PBEsol gives Zr2CS MAX phase ((11-20)-plane biaxial strain: -1.2%) a calculated band gap of 0.00 eV. When unstrained Zr2CS (211 MAX phase, hexagonal, P63/mmc) is measured, the band gap is 0 eV (metallic, no gap).

r2SCAN+SOC gives B1 In1 Sb2 (space group P3m1) a calculated band gap of 0.00 eV.